Compound	Space group	Method	Volume [Å³/atom]	measured
Li7Ni3O10	C2/m, no. 12	r2SCAN+U	7.9	-
beta-Zr	-	r2SCAN	22.9	volume = 23.72 Å³/atom (diffraction)
NaH2AsO4·H2O	P21/m	r2SCAN+rVV10	10.0	volume = 10.66 Å³/atom (diffraction)
As3F13	P1, no. 1	r2SCAN+D4	14.6	-
Y2CuTiO6	P-6m2, no. 187	r2SCAN+U	12.6	-
BeB2O4	P-42m, no. 111	r2SCAN	6.8	-
Fr2NaSbCl6	R-3m, no. 166	HSEsol	31.9	-
Rb7Mn8F23	Amm2, no. 38	PBE0	16.1	-
ZnGa4TcTe8	P-4, no. 81	r2SCAN+rVV10	30.7	-
BeSc(SH)3S	P1	r2SCAN+rVV10	16.1	-
Ba2GaTaO6	Cmcm, no. 63	r2SCAN	13.2	-
Na5Mn6Sb4As2	Cmm2, no. 35	r2SCAN	24.1	-